Simulation summary

Cu2Al3AsSe4 [I-4m2] by r²SCAN => E_form -0.71 eV per atom
Cr2OCl2 [Fddd] by HSE06 => V/N 19.3 Å³ per atom
CsLaHf2O6 [Pmc21] by HSE06 => computed direct gap Eg^dir 5.06 eV
Li5Ni3Si4 [P-3m1] by r²SCAN => E_form -0.38 eV per atom
K4FeTe3O12 [R3m] by r²SCAN => maximum magnetic moment on an individual atom 3.94 μB, net magnetization 0.00 T, lowest energy among non-FM spin configurations, referenced to FM -33 meV per magnetic atom
GdCo2B2 [I4/mmm] by r²SCAN => bulk modulus B0 152 GPa
CaReO3 [R-3c] by BEEF-vdW => V/N 12.2 Å³ per atom
Y2S3 [Pnma] by r2SCAN+rVV10 => total magnetic moment per atom 0.00 Bohr magnetons per atom
MoCl3 [P63/mcm] by r2SCANh => maximum magnetic moment on an individual atom 1.92 μB, net magnetization 0.00 T
LaRhSi [P4/nmm] by r²SCAN => total magnetic moment per atom 0.00 Bohr magnetons per atom
Cs2BaEuCl6 [R3] by GGA-PBE => volumetric mass density 3.27 g/cm3, energy above the convex hull of competing phases 17 meV atom⁻¹, crystal binding energy relative to isolated atoms 3.70 eV per atom
Zr2V3Ga [P63/mmc] by r²SCAN => E_form -0.21 eV per atom
MnGeO3 [R3c] by r2SCAN+U => maximum magnetic moment on an individual atom 4.16 μB, net magnetization 0.00 T, lowest energy among non-FM spin configurations, referenced to FM -12 meV per magnetic atom [experiment: MnGeO3 (orthorhombic, Pbca): ordered moment = 4.37 μB (for Mn, 1.1 K, Mn I site)]
GaBrCl2 [C2/m] by rev-vdW-DF2 => crystal lattice energy 84.2 kJ/mol
Ba2Pd4GaSn [Pnnm] by r2SCAN+rVV10 => V/N 24.4 Å³ per atom
UO2Cl2 (uranyl chloride) [I4/mmm] by r²SCAN => V/N 25.6 Å³ per atom [experiment: UO2Cl2 (Pnma): volume = 20.99 Å³/atom (diffraction)]
Li2CaC [P6/mmm] by r²SCAN => E_form 0.31 eV per atom
Bi2Cl [Pnma] by HSEsol => V/N 33.8 Å³ per atom
BaSb2O4 [P-1] by r²SCAN => E_form -1.90 eV per atom
AgMnF3 [R3] by r²SCAN (remark: the magnetic order is undecided) => maximum magnetic moment on an individual atom 4.25 μB, net magnetization 0.43 T, lowest energy among non-FM spin configurations, referenced to FM -11 meV per magnetic atom
Rb5K2Pb8 [R-3m] by r²SCAN => total magnetic moment per atom 0.06 Bohr magnetons per atom
Sr2BN2Cl [Pnma] by r²SCAN => volumetric mass density 3.46 g/cm3, energy above the convex hull of competing phases -33 meV atom⁻¹, crystal binding energy relative to isolated atoms 5.15 eV per atom [experiment: Sr2BN2Cl (orthorhombic): density = 3.501 g/cm³ (X-ray density)]
Ba4PbBi2 [I-42d] by r²SCAN => total magnetic moment per atom 0.00 Bohr magnetons per atom
MgMn4Te5 [P63/mmc] by r2SCAN+rVV10 => current spin polarization along the optimal direction 0.0 %, largest altermagnetic splitting between spin-up and spin-down bands 0.00 eV, average AM spin splitting 0.000 eV, altermagnetic (AM) stabilisation energy ΔE = min(E_non-AM) − min(EAM) -2.6 meV per magnetic atom
Cs2HfF6 [P-3m1] by PBE0 => total magnetic moment per atom 0.00 Bohr magnetons per atom
RbFeCl4 [I-42m] by r2SCAN+U => E_form -1.51 eV per atom
NaAu2P [P4/nmm] by HSEsol => total magnetic moment per atom 0.00 Bohr magnetons per atom
U2FeP2 [P63/mmc] by GGA-PBE => volumetric mass density 10.88 g/cm3, energy above the convex hull of competing phases -31 meV atom⁻¹, crystal binding energy relative to isolated atoms 5.74 eV per atom, electronic DOS g(EF) 1.73 per eV per atom
Na2O2·2H2O [C2/m] by r2SCAN+rVV10 => V/N 8.5 Å³ per atom
Mn4O7 [P-1] by r2SCAN+U => total magnetic moment per atom 1.27 Bohr magnetons per atom
Sc2Pb [Pnma] by r²SCAN => volumetric mass density 6.91 g/cm3, energy above the convex hull of competing phases 47 meV atom⁻¹, crystal binding energy relative to isolated atoms 4.11 eV per atom, electronic DOS g(EF) 0.58 per eV per atom
CNCl3 [Cmc21] by r2SCAN+D4 => E_form 0.03 eV per atom